DFT results

rhombohedral Si3Ge7 [R3m] by DFT-PBEsol → volume 21.9 Å³ per atom
trigonal silver fulminate (AgNCO) [R-3] by DFT-HSE06 → volume 18.0 Å³ per atom [experiment: volume 16.27 Å³/atom (diffraction)]
orthorhombic SiSn [Pmma], (001) biaxial strain, ε = +1.2% by DFT-HSE06 → volume 27.2 Å³ per atom
LiAuMoO4 [I-4] by DFT-PBEsol → volume 15.2 Å³ per atom
monoclinic MgZnSi2As4 [Pc] by DFT-r2SCAN → volume 22.5 Å³ per atom
monoclinic LaCN2Cl [P21/m] by DFT-PBEsol → volume 15.5 Å³ per atom [experiment: volume 15.92 Å³/atom (diffraction)]
rhombohedral In3Al2P3Sb2 [R3m] by DFT-PBEsol → volume 26.8 Å³ per atom
trigonal CaMg5As4 [P-3m1], (10-10) biaxial strain, ε = -4.5% by HSE12 → volume 21.0 Å³ per atom
orthorhombic CsRbLi2Br2Cl2 [Amm2] by DFT-r2SCAN → volume 30.9 Å³ per atom
MgCd2ZnO4 [R3m] by DFT-PBEsol → volume 13.9 Å³ per atom
CaSnF6 [P312] by DFT (LDA) → volume 14.3 Å³ per atom
HfCo2B2 [I4/mmm] by DFT-HSE06 → volume 10.0 Å³ per atom
Rh2Sb [Fm-3m] by DFT-HSE06 → volume 17.6 Å³ per atom [experiment: Rh2Sb (Pnma): volume 15.89 Å³/atom (diffraction)]
tetragonal MgInGaTe4 [I-4] by PET-OMat-S (machine-learned potential) → volume 34.9 Å³ per atom
tetragonal TiPt3 [I4/mmm] by MACE-MPA-0 (machine-learned potential) → volume 15.4 Å³ per atom [experiment: TiPt3 (P-3m1): volume 14.61 Å³/atom (diffraction)]
roquesite (CuInS2) by r2SCAN-L → volume 21.4 Å³ per atom [experiment: volume 21.04 Å³/atom (diffraction)]
tetragonal ScPd5Si [P4/mmm] by DFT-r2SCAN → volume 15.5 Å³ per atom
ZnAl3 [C2/m] by DFT-PBEsol → volume 15.8 Å³ per atom
monoclinic BaMg2Pb3S6 [C2/m] by r2SCAN+SOC → volume 24.7 Å³ per atom
Hf2InN [R-3m] by DFT-PBEsol → volume 16.4 Å³ per atom
tetragonal Mo2IrNiCu2Al2 [P-4m2] by DFT-r2SCAN → volume 13.5 Å³ per atom
2H-Ag, (11-20) biaxial strain, ε = +1% by DFT-PBEsol → volume 16.9 Å³ per atom [experiment: unstrained Ag (P63/mmc): volume 17.81 Å³/atom (diffraction)]
Au2HPS4 [P1] by WC → volume 21.5 Å³ per atom
MgCd2S3 [P-3m1] by r2SCAN+D3(BJ)-ATM → volume 19.2 Å³ per atom
monoclinic K2GaYO4 [P2/m] by DFT-PBEsol → volume 14.0 Å³ per atom
monoclinic K2NaLiZn2O4 [Cm] by r2SCAN+rVV10 → volume 13.9 Å³ per atom
orthorhombic BaSr2CaSe4 [Cmmm] by DFT-PBEsol → volume 29.9 Å³ per atom
rhombohedral RbNaLiAs [R3m] by DFT-HSE06 → volume 30.5 Å³ per atom
Ta2TiV2N5 [P3m1] by DFT-r2SCAN → volume 9.7 Å³ per atom
rhombohedral Ca3GeN3 [R-3] by DFT-HSE06 → volume 16.1 Å³ per atom
tetragonal Nb3Mn2Ag [P4/mmm] by DFT-r2SCAN → volume 15.5 Å³ per atom
monoclinic Sc3BiSeTe5 [Cm] by DFT (LDA) → volume 28.5 Å³ per atom